Computed values

## orthorhombic ZnGeN2 [Pna21]
PET-MAD-S 1.6+D3(BJ) (machine-learned potential) results
V/N: 11.2 Å³ per atom
measured: volume 11.40 Å³/atom (diffraction)

## TaW7N8 [Pm]
DFT-PBEsol results
near-Fermi-level density of states (DOS, window half-width ≈ 0.4 eV): 0.467 states/eV per atom

## In3GaP4 [Pm]
DFT-r2SCAN results
B_0: 72 GPa

## scandium aluminum indium nitride Sc₄AlInN₆ [Cmmm, orthorhombic]
DFT-PBE results
remark: doubtful
direction-averaged hole mass m_h (harmonic mean): 0.504 m_0

## BaPtSi3 [I4mm], (100) surface, 6.6 Å film
DFT (LDA) results
remark: doubtful: it includes the strain energy of another functional's geometry
surface energy γ: 1.18 J m-2

## MnP-type palladium monosilicide [Pnma, orthorhombic]
DFT-PBEsol results
V/N: 14.6 Å³ per atom
measured: volume 14.51 Å³/atom (diffraction)

## hafnium titanium silicide HfTi₃Si₄ [Pm, monoclinic], V_Si⁰ defect (site 3 of 4), 32-atom cell
optB88-vdW results
near-Fermi-level density of states (DOS, window half-width ≈ 0.4 eV): 0.536 states/eV per atom

## Ga₂N₅SbScY [Imm2, orthorhombic]
DFT-PBE results
calculated band gap: 0.00 eV

## GeSi [C2/c, monoclinic], V_Si⁰ defect, 32-atom cell
DFT-PBEsol results
mean radial shift ⟨Δr⟩ of the defect's first neighbours (negative if inward): -0.314 angstrom
maximum host-atom displacement: 0.407 angstrom

## (110)-oriented B2 AlIr surface [Pm-3m, cubic], 4.2 Å film
DFT (LDA) results
surface energy γ: 2.51 J m-2

## zinc metasilicate [C2/m, monoclinic], N_O defect (next to 2 Si and 1 Zn), 1 in 18
DFT-PBEsol results
net spin magnetisation per cell: 1 μ_B
maximum site-projected spin moment: 0.542 μ_B

## C₂HfSi [R3m, rhombohedral], In_Si defect, 14.3% In
DFT-PBEsol results
remark: doubtful
net spin magnetisation per cell: 0.333 μ_B
maximum site-projected spin moment: 0.017 μ_B

## barium aluminum silicide Ba₃Al₂Si₂, (010)-oriented film, about 10 Å thick, with La for the outermost Ba
DFT-PBE results
vacuum work function: 2.99 eV

## hexagonal Gd2O3 [P-3m1]
DFT-PBE results
a: 3.744 angstrom
unit-cell edge length c: 5.961 angstrom
density: 8.321 g/cm^3
average nearest-neighbor distance ⟨d_NN⟩: 2.326 angstrom
shortest interatomic contact: 2.252 angstrom
measured: Gd2O3 (Ia-3): density 7.41 g/cm³ (288 to 298 K)

## platinum palladium silicide PtPdSi₂ [Pmc2₁, orthorhombic], Cu_Pt defect, 1 in 8
DFT-PBEsol results
a: 3.521 angstrom
cell parameter along the b axis: 5.988 angstrom
unit-cell edge length c: 5.547 angstrom
average distance from the dopant site to its 10 nearest neighbors: 2.616 angstrom
volumetric strain based on volume per atom: -0.596 %

## rhombohedral graphite (carbon) [R-3m, rhombohedral], Hᵢ⁰ defect, under -0.75% of biaxial strain in the (0001) plane, 32-atom cell
r²SCANh results
remark: doubtful: the moment doesn't fit the electron count, so bands are partly filled on this k-mesh
calculated HOMO-LUMO gap: 0.000 eV
net spin magnetisation per cell: 0.750 μ_B
maximum site-projected spin moment: 0.098 μ_B

## gallium bismide [P4/nmm, tetragonal]
DFT-PBEsol results
a: 4.675 angstrom
unit-cell edge length c: 4.705 angstrom
density: 9.003 g/cm^3
average nearest-neighbor distance ⟨d_NN⟩: 2.955 angstrom
shortest interatomic contact: 2.955 angstrom

## yttrium molybdenum selenide YMoSe₃ [P3m1, trigonal], 2D sheet, 1 layer
PBE+D3(BJ) results
remark: doubtful
vacuum work function: 5.92 eV

## (11-20)-oriented BrKO₃ surface [R3m, rhombohedral], 11.8 Å film
PBE+D4 results
surface energy γ: 0.23 J m-2

## α-thorium disilicide
DFT-r2SCAN results
a: 4.141 angstrom
unit-cell edge length c: 14.37 angstrom
measured: a = 4.135, c = 14.375 Å (ThSi2 type, high-temperature form)

## Bi₃SbTe₆ [Pm, monoclinic]
r²SCAN+rVV10 results
calculated smallest direct gap: 0.588 eV

## anhydrous lithium hydroxide [P4/nmm, tetragonal], 2D sheet, 4 layers
r²SCAN+D3(BJ) results
EA: 0.59 eV

## (10-10)-oriented layered hexagonal aluminium nitride surface, 11.5 Å film
PBE+D3(BJ) results
ionisation energy: 4.67 eV
measured: AlN (P63mc): ionisation energy 9.5 eV (air-exposed epitaxial film, unchanged after sputter and anneal, synchrotron ARUPS)

## LiN₃Si₂, (110)-oriented film, about 9 Å thick (on the ordered crystal's own axes), with Ag for the outermost Li
DFT-PBE results
ionisation energy: 4.66 eV